DFT results

Q: What does CAM-B3LYP give for Sb<sub>2</sub>SSe<sub>2</sub> (C2/m)?
A: The calculated E<sub>g</sub> is 3.3 eV.
Experimentally, Sb2SSe2 (alloy, Pnma) has a band gap of 1.25 eV (nanostructure, optical absorption).